First-principles data

| Compound | Space group | System | Functional | Volume [A^3/atom] | observed |
|---|---|---|---|---|---|
| CdNb2O6 | C2/m | -2.4% biaxial strain in the (001) plane | PBEsol | 13 | - |
| Mg2MoInO6 | R3 | -1% biaxial strain in the (0001) plane | MS1 | 11 | - |
| Rb2Na2Pb4SbAs3 | Cm | -1% biaxial strain in the (001) plane | PBEsol | 32 | - |
| WAl4 | I4/m | - | LDA | 15 | - |
| CdHg3STe3 | Amm2 | - | PBEsol | 32 | - |
| YSc2Al2N5 | R3m | - | PET-OMAD-S (machine-learned potential) | 11 | - |
| Co7AgNi2 | P3m1 | - | MACE-MPA-0 (machine-learned potential) | 12 | - |
| Sr2PtNi3 | R-3m | - | r2SCAN+rVV10 | 17 | - |
| GaAl4N2As3 | I-4m2 | at 12 GPa | r2SCAN+D3(BJ) | 15 | - |
| Sc3Ru2Ga | P4/mmm | +2% biaxial strain in the (001) plane | HSE06 | 18 | - |
| C7H3IN4 | P2_1 | - | rVV10 | 13 | volume = 13.22 Å³/atom (100 K, diffraction) |
| K2MgCl2I2 | I4/mmm | at 0.5 GPa | optB88-vdW | 31 | - |
| Zr8In4Cd3Ga | I4/mmm | -1% uniaxial strain along [001] | PET-OMAD-S (machine-learned potential) | 21 | - |
| TiCo2IrSi5 | P3m1 | - | optB88-vdW | 14 | - |
| V2Se3 | C2/m | +1.6% uniaxial strain along [010] | r2SCAN+D3(BJ) | 20 | - |
| Zr2MnZn | P4/mmm | at 5 GPa | HSE06 | 17 | - |
| Ge2H2Cl4 | P2_1/c | - | rVV10 | 23 | - |
| LaLuO3 | P3m1 | -1.6% biaxial strain in the (11-20) plane | r2SCAN | 14 | - |
| WPt2Al4 | R-3m | - | r2SCAN | 16 | - |
| Gd3AlO | P-4m2 | - | SevenNet-0 (machine-learned potential) | 22 | - |
| Ni3In2Bi | P6/mmm | +0.75% biaxial strain in the (0001) plane | PBEsol | 17 | - |
| GaAl4As2Sb3 | I-4m2 | -1.5% biaxial strain in the (001) plane | PBEsol | 26 | - |
| Mo3CrAl2C2 | P3m1 | - | BEEF-vdW | 13 | - |
| kyanite (Al2SiO5) | - | -1% biaxial strain in the (001) plane | r2SCAN | 9 | unstrained Al2SiO5 (P-1): volume = 9.17 Å³/atom (298 K, diffraction) |
| GaBr2 | C2/m | at 6 GPa | r2SCAN+rVV10 | 26 | - |
| Fe2Si | P-62m | - | mBEEF | 11 | - |
| W4Mn3 | R-3m | - | PBEsol | 14 | - |
| NiPd2CuSn4 | C2/m | - | r2SCAN | 19 | - |
| yttrium gallium garnet (Y3Ga5O12) | - | - | r2SCANh | 11 | volume = 11.55 Å³/atom (diffraction) |
| Cs4Au2PBi | Amm2 | - | MS0 | 40 | - |
| PdNi6Cu2In3 | P3m1 | - | PBEsol | 13 | - |
| La4Y4SnGe3S2 | Amm2 | - | PBEsol | 28 | - |